DFT results

VLuSe2 [R-3m]
functional: r2SCAN
volume: 20.4 Å3/atom

GaVO4 [C2221]
functional: r²SCAN+D4
volume: 16.3 Å3/atom

delafossite CuRhO2 [R-3m]
functional: r2SCAN
volume: 11.7 Å3/atom
lab value: volume 11.71 Å³/atom (diffraction)

KTaSe3 [P63/mmc]
functional: r²SCAN+rVV10
volume: 27.1 Å3/atom